Computed values

DFT-LDA predicts that LiBa4Ta3O12 (P63mc) (remark: of the electrons alone, at long wavelengths) has a refractive index n of 2.19 and a double refraction of 0.0631. r2SCAN0 predicts that rhombohedral AlO3Pr (remark: of the electrons alone, at long wavelengths) has a refractive index n of 1.98 and a double refraction of 0.0181. r2SCAN+D3 predicts that orthorhombic CaO6Ta2 (remark: of the electrons alone, at long wavelengths) has a refractive index n of 2.14 and a double refraction of 0.181. PBE0 predicts that α-GeSe (#62) (remark: of the electrons alone, at long wavelengths) has a refractive index n of 3.35 and a double refraction of 0.344. In the lab, it shows a refractive index of 4.25 (at 589 nm). PBE0 predicts that m-LaNbO4 (remark: of the electrons alone, at long wavelengths) has a refractive index n of 2.03 and a double refraction of 0.0846. Experimentally, it has a refractive index of 2.077 (fergusonite, single crystal, least principal value). revPBE+D3 gives Ba2GdNbO6 (I4/m) (remark: of the electrons alone, at long wavelengths) a refractive index n of 2.22 and a double refraction of 0.0251. revPBE gives rhombohedral Be2O4Si (#148) (remark: of the electrons alone, at long wavelengths) a refractive index n of 1.69 and a double refraction of 0.0166. As measured, Be2O4Si (R-3) has a refractive index of 1.654 (phenacite, at 589 nm, single listed index) and a size of the birefringence of 0.016 (phenakite, single crystal, at 589 nm). RPBE predicts that monoclinic Li2SO4·H2O (#4) (remark: of the electrons alone, at long wavelengths) has a refractive index n of 1.46 and a double refraction of 0.0267. Experiment gives it a refractive index of 1.4882 (monoclinic, at 589 nm, greatest principal value) and a size of the birefringence of 0.025 (single crystal, at 532 nm). DFT (r2SCAN) gives BaZnP2O7 (P-1) (remark: of the electrons alone, at long wavelengths) a refractive index n of 1.69 and a double refraction of 0.0469. DFT (r2SCAN) gives rutile O2Ti (#136) (r2SCAN+rVV10 optimized structure) (remark: of the electrons alone, at long wavelengths) a refractive index n of 2.65 and a double refraction of 0.220. Experiment gives it a refractive index of 2.9 (rutile, larger of the two principal indices) and a size of the birefringence of 0.287 (rutile, visible). r2SCAN0 gives monoclinic O4WZn (remark: of the electrons alone, at long wavelengths) a refractive index n of 2.07 and a double refraction of 0.132. When it is measured, the refractive index is 2.2. PBE0 predicts that paraelectric ISSb (remark: of the electrons alone, at long wavelengths) has a refractive index n of 2.70 and a double refraction of 0.987. Experiment gives ISSb (phase not stated) a refractive index of 3.8 (greatest principal value). hybrid DFT (HSE06) predicts that orthorhombic CuO4S (#62) (r2SCAN+rVV10 optimized structure) (remark: on the structure from r²SCAN+rVV10, of the electrons alone, at long wavelengths) has a refractive index n of 1.74 and a double refraction of 0.0201. As measured, CuO4S (Pnma) has a refractive index of 1.733 (chalcocyanite, at 589 nm). HSE06+D3 gives triclinic K2Mo2O7 (#2) (remark: of the electrons alone, at long wavelengths) a refractive index n of 1.74 and a double refraction of 0.189. DFT (PBE) gives KI (Fm-3m) (remark: of the electrons alone, at long wavelengths) a refractive index n of 1.67 and a double refraction of 0.000. In the lab, KI (Fm-3m) shows a refractive index of 1.6666 (B1, at 589 nm). PBE0 predicts that zinc-blende AlAs (F-43m) (remark: of the electrons alone, at long wavelengths) has a refractive index n of 2.83 and a double refraction of 0.000. Experimentally, it has a refractive index of 2.95 (at 850 nm). hybrid DFT (HSE06) gives gamma-CuBr (F-43m) (remark: of the electrons alone, at long wavelengths) a refractive index n of 2.04 and a double refraction of 0.000. Measurements on it find a refractive index of 2.12 (printed as n_e). r2SCAN+rVV10 with independent particles and G0W0's gap, at 589 nm gives α-ClCs (#221) (r2SCAN+rVV10 optimized structure) a refractive index n of 1.63 and a double refraction of 0.000. When ClCs (Pm-3m) is measured, the refractive index is 1.651 (at 480.01 nm). BLYP gives dolomite CaMg(CO3)2 (R-3) (remark: of the electrons alone, at long wavelengths) a refractive index n of 1.65 and a double refraction of 0.185. In experiments on CaMg(CO3)2 (R-3), the refractive index is 1.62 (dolomite, single average value for birefringent mineral powder) and the size of the birefringence is 0.177 (dolomite). PBE+D3 gives α-BiB3O6 (C2) (remark: of the electrons alone, at long wavelengths) a refractive index n of 1.88 and a double refraction of 0.197. As measured, it has a refractive index of 1.9518 (at 589 nm, greatest principal value). hybrid DFT (HSE06) predicts that orthorhombic Fe2MgO4 (#74) (remark: of the electrons alone, at long wavelengths) has a refractive index n of 2.16 and a double refraction of 0.0646. When Fe2MgO4 (magnesioferrite, Fd-3m) is measured, the refractive index is 2.39 (at 589 nm). RPBE gives cubic BaO3Sn (remark: of the electrons alone, at long wavelengths) a refractive index n of 2.35 and a double refraction of 0.000. Experiment gives BaO3Sn (Pm-3m) a refractive index of 2.2 (cubic perovskite, single crystal, at 400 nm). hybrid DFT (HSE06) gives rutile F2Mn (r2SCAN+rVV10 optimized structure) (remark: on the structure from r²SCAN+rVV10, of the electrons alone, at long wavelengths) a refractive index n of 1.52 and a double refraction of 0.0256. In the lab, it shows a refractive index of 1.476 (rutile, single crystal) and a size of the birefringence of 0.029 (at 632 nm). PBE+D3 predicts that NaCl-type CsF (remark: of the electrons alone, at long wavelengths) has a refractive index n of 1.53 and a double refraction of 0.000. Experiment gives it a refractive index of 1.477 (cubic, single crystal, at 589 nm, 298 K).